First-principles data

r²SCAN run on La4NiOs7 (R-3m) finished: ΔEf = -0.09 eV per atom
r²SCAN run on orthorhombic Be2Pd (Pnma, no. 62) finished: ΔEf = -0.43 eV per atom
r²SCAN+rVV10 run on cubic CdBiBaKO6 (F-43m, no. 216) finished: ΔEf = -1.40 eV per atom
HSE06 run on orthorhombic Bi2Sn3Au3Pt2Sc5 (Imm2, no. 44) finished: ΔEf = -0.95 eV per atom
r²SCAN+D4 run on rhombohedral Nb2Si2P5 (R3m, no. 160) finished: ΔEf = -0.56 eV per atom
r²SCAN run on ScHfCo4 (F-43m), no spin finished: ΔEf = -0.15 eV per atom
r²SCANh run on beta-zinc orthophosphate finished: ΔEf = -2.16 eV per atom; vs measured: Zn3(PO4)2 (phase not stated): formation enthalpy -2892 kJ/mol (298 K)
r²SCAN run on orthorhombic Ta3Ge (Cmcm, no. 63) finished: ΔEf = -0.27 eV per atom
PBEsol run on LaRu2Be6 (Cmmm) finished: ΔEf = -0.13 eV per atom
r²SCAN+U run on orthorhombic PtCuO2 (Pmmm, no. 47) finished: ΔEf = -0.66 eV per atom
r²SCANh run on orthorhombic Al4Ga4P6S3 (Cmc2_1, no. 36) finished: ΔEf = -0.78 eV per atom
r²SCAN run on tetragonal NiLi2Si (P4_2/mmc, no. 131) finished: ΔEf = -0.29 eV per atom
r²SCAN run on Y2Fe3Co (R-3m) finished: ΔEf = -0.05 eV per atom
rev-vdW-DF2 run on trigonal SnB2O3F2 (P31m, no. 157) finished: ΔEf = -2.47 eV per atom
r²SCAN+rVV10 run on orthorhombic Ac4La2O6Te3 (Fmmm, no. 69) finished: ΔEf = -3.33 eV per atom
PBEsol run on C11b NbSi2 (I4/mmm) finished: ΔEf = -0.56 eV per atom; vs measured: NbSi2 (P6222): formation enthalpy -32.1 kcal/mol (298 K)
PBEsol run on tetragonal AlIr4Hf3 (P4/mmm, no. 123) finished: ΔEf = -0.92 eV per atom
r²SCAN+U+rVV10 run on 2H-BaNiO3 (P63/mmc) finished: ΔEf = -1.89 eV per atom
r²SCAN run on tetragonal ScGeTaN4 (P4_1, no. 76) finished: ΔEf = -1.05 eV per atom
r²SCAN run on orthorhombic AuPt3O6 (Cmmm, no. 65) finished: ΔEf = -0.46 eV per atom
r²SCAN run on monoclinic Al3MgCa2Si3P (Pm, no. 6) finished: ΔEf = -0.53 eV per atom
r²SCAN+U run on orthorhombic VLa2O5 (Pnma, no. 62) finished: ΔEf = -3.40 eV per atom
r²SCAN+rVV10 run on KCdCl3 (Pnma) finished: ΔEf = -1.82 eV per atom; vs measured: formation enthalpy -844.7 kJ/mol (298 K, quoted from Glushko's handbook)
r²SCAN run on CsAcSiO4 (P212121) finished: ΔEf = -3.11 eV per atom